Computed values

HfO2 in P42/nmc, #137, at 10 gigapascals by r²SCAN => volume per atom 10.5 Å3/atom [experiment: HfO2 (P21/c) at ambient pressure: volume 11.53 Å³/atom (diffraction)]